{"formula": "InB3O6", "sg": "C2", "xc": "PBEsol", "mean electron effective mass [m_e]": 0.60}
{"formula": "Ba2FeVO6", "sg": "Pmm2", "case": "-0.8% axial strain in the [100] direction", "xc": "PBEsol", "volume [Å³/atom]": 12.4}
{"formula": "Mo2SeS3", "case": "sheet", "xc": "PW91", "ionization energy [eV]": 5.76}
{"formula": "Sc2MgSnO6", "sg": "P-6m2", "xc": "MACE-MPA-0+D3(BJ) (machine-learned potential)", "shear modulus (Hill average) [GPa]": 32.30, "Young's modulus (Hill average) [GPa]": 90.42, "elastic constant C11 [GPa]": 198.1, "elastic constant C12 [GPa]": 179.6, "elastic constant C13 [GPa]": 95.56, "elastic constant C33 [GPa]": 223.8}
{"formula": "fluorite-type SnO2", "sg": "Fm-3m", "case": "cell parameters taken from ZrO2", "xc": "PBEsol", "lowest optical phonon at the zone centre (negative if imaginary) [cm⁻¹]": 322.3}
{"formula": "AgCuCl2", "sg": "R-3m", "case": "at 12 GPa", "xc": "PBEsol", "computed band gap [eV]": 0.25}
{"formula": "CaMnN2", "sg": "P63/mmc", "case": "opposite spins on successive (10-10) layers", "xc": "LDA", "remark": "doubtful: it includes the strain energy of another functional's geometry", "energy relative to the ferromagnetic start [meV per Mn atom]": -36.18}
{"formula": "PtS2", "sg": "P-3m1", "measured": "PtS2 (P-3m1): highest zone-centre phonon = 343 cm⁻¹ (film, Raman)", "xc": "GFN1-xTB (tight binding)", "remark": "without LO-TO splitting", "highest zone-center phonon frequency [cm-1]": 263}